Computed values

HgNbS4 (space group P-1) | r²SCAN+rVV10 | first-neighbor distance r(S–S) 2.06 Å | shortest Nb–S distance 2.49 Å | shortest Hg–S distance 2.98 Å
BFN<sub>2</sub>Sr<sub>2</sub>(210) slab (space group Pnma), N termination above F | DFT-r2SCAN | specific surface energy 0.6 J/m2
B2 TmZn(100) slab, Tm termination above Zn and, on the other side, Zn termination above Tm | DFT-r2SCAN | average surface energy 1.51 J/m2 | directionally averaged mean tensile surface stress f 1.1 N/m
NNbO<sub>3</sub>Sr<sub>2</sub>(100) slab (space group Cmcm), O termination above Sr, from the bulk band edges | DFT-HSE06 | electron affinity (EA) 1.9 eV
CaGeO<sub>8</sub>P<sub>2</sub>(101) slab (space group C2/m), 2 O termination above 2 O and P | DFT-r2SCAN | E<sub>SS</sub> − E<sub>V</sub> (filled surface states) 0.13 eV | lowest empty surface level below the bottom of the conduction band 1.25 eV | half the trace of the surface stress tensor (tensile positive) 3.1 N/m
Ga<sub>2</sub>Mg(10-12) slab (space group P6<sub>3</sub>/mmc), a half layer of Mg termination above Ga | DFT-r2SCAN | displacement of surface magnesium atoms away from the middle of the slab 0.02 Å
B<sub>3</sub>O<sub>8</sub>Rb<sub>2</sub>Sb (space group P2<sub>1</sub>/c), Be dopant on a B site, site 4e at 0.1 0.17 0.71 | r²SCAN with HSE06 band edges | zero-phonon transition energy for electron capture by the q = 0 defect 4.02 eV | d<sub>FC</sub> (electron capture, initial charge state 0) 1.52 eV | ⟨ħω⟩ (e⁻ capture, initial q = 0) 87 meV | Huang–Rhys factor (lower bound) for electron capture in the 0 charge state 17.5 | classical nonradiative multiphonon (NMP) barrier for electron capture in charge state 0 1.03 eV | PL peak position for radiative electron capture by the 0 charge state 2.50 eV
enargite-type copper selenophosphate | DFT-r2SCAN | volume 20 A^3/atom [experiment: volume = 20.39 Å³/atom (diffraction)]
Nb2FeB2 (space group P4/mbm), (201) surface, ending in B over Nb | DFT-r2SCAN | E<sub>vac</sub> − E<sub>F</sub> 4.4 eV
PdSSe (space group Pbca), disordered solid solution | r²SCAN+rVV10 | ΔE<sub>f</sub> -0.3 eV/atom
Ir<sub>3</sub>MgSb<sub>3</sub>Ta<sub>2</sub> (space group Cc), vacant Sb site, site 4a at 0.24 0.08 0.76 | r²SCAN with HSE06 band edges (remark: further charges may be stable) | charge-state transition level (2-/3-) referenced to the VBM 1.14 eV | charge-state transition level (2-/3-) under the CBM 0.38 eV
β-gallia, Hf dopant on a Ga site paired with a Be dopant on a Ga site | PBE0 | charge-state transition level (+/0) referenced to the VBM 1.12 eV
tetragonal rutile stannic oxide, neutral vacant O site, O-rich | DFT-r2SCAN | defect formation energy 4.5 eV
tetragonal strontium magnesium tungstate, vacant Sr site | r²SCAN with HSE06 band edges (remark: further charges may be stable) | emission FWHM at 300 K for electron capture in charge state -1 0.71 eV
Cu<sub>2</sub>HfP<sub>2</sub>(0001) slab (space group P-3m1), Cu termination above P | DFT-r2SCAN | half the trace of the surface stress tensor (tensile positive) -1.5 N/m
ε-Cu<sub>3</sub>Sn (space group Pmmn), isolated Ir solute atom | DFT-r2SCAN (remark: it replaces Cu) | solution energy at the solubility limit 0.79 eV | solute misfit volume 2.5 Å³ per solute atom